| formula | symmetry | theory | volume [Å³ per atom] | experimental value |
|---|---|---|---|---|
| K2PdSe2 | Cmc21 | MACE-MPA-0 (machine-learned potential) | 29.0 | - |
| YPdNiIn | F-43m | DFT-PBEsol | 17.7 | - |
| distrontium silicide | Pnma | PET-OMAD-S (machine-learned potential) | 31.9 | volume 33.35 Å³/atom (diffraction) |
| Mg2LaPt2 | Fmmm | DFT (r2SCAN) | 21.1 | - |
| ordered HfTe0.75Se0.25 | C2 | PET-OMat-S (machine-learned potential) | 22.6 | - |
| InSiTe3 | P-31m | rev-vdW-DF2 | 31.3 | - |
| ScTiNi | Pnma | DFT (r2SCAN) | 16.7 | - |
| Cd5SSeTe3 | R3m | DFT-PBEsol | 31.0 | - |